{"compound": "TiMoSi", "space_group": "No. 62", "method": "r2SCAN meta-GGA", "calculated density [g/cm3]": 6.29, "decomposition energy ΔE_d (compound minus competing phases) [meV/atom]": -8, "cohesive energy E_c [eV atom⁻¹]": 5.65, "DOS at the Fermi level [per eV per atom]": 0.46}
{"compound": "rock-salt magnesium sulphide", "method": "r2SCAN+rVV10", "cell volume per atom [Å³/atom]": 17.5, "experimental value": "volume = 17.61 Å³/atom (diffraction)"}
{"compound": "LiAg2PS4", "space_group": "I-42m", "method": "an optimally tuned hybrid (PBE-based, with a spin-orbit correction)", "calculated smallest vertical gap minus fundamental gap at the optimally tuned hybrid level [eV]": 0.16}
{"compound": "Hf2Te3", "space_group": "No. 148", "method": "r2SCAN meta-GGA", "formation energy [eV atom⁻¹]": -0.90}
{"compound": "Ba2Cu2S3", "space_group": "C2/m", "method": "r2SCAN+rVV10", "net spin moment [μ_B/atom]": 0.00}
{"compound": "BaBi2O6", "space_group": "No. 162", "method": "an optimally tuned hybrid with spin-orbit coupling", "calculated band-gap energy [eV]": 3.39, "experimental value": "optical gap = 1.93 eV (diffuse reflectance)"}
{"compound": "GdIr2B2", "space_group": "No. 70", "method": "r2SCAN meta-GGA", "formation energy [eV atom⁻¹]": -0.82}
{"compound": "RbC4N5", "space_group": "No. 14", "method": "r2SCAN meta-GGA", "cell volume per atom [Å³/atom]": 17.3, "experimental value": "volume = 16.81 Å³/atom (100 K, diffraction)"}
{"compound": "KAgSe", "space_group": "No. 63", "system": "without spin polarization", "method": "r2SCAN+rVV10", "calculated smallest direct gap [eV]": 2.54}
{"compound": "CuGa5Te8", "space_group": "P-42m", "method": "r2SCAN meta-GGA", "formation energy [eV atom⁻¹]": -0.38}
{"compound": "TmCuAs2", "space_group": "P4/nmm", "method": "r2SCAN meta-GGA", "remark": "4f moments left out", "net spin moment [μ_B/atom]": 0.00}
{"compound": "Y3Pt2In3", "space_group": "No. 189", "method": "r2SCAN meta-GGA", "formation energy [eV atom⁻¹]": -1.00}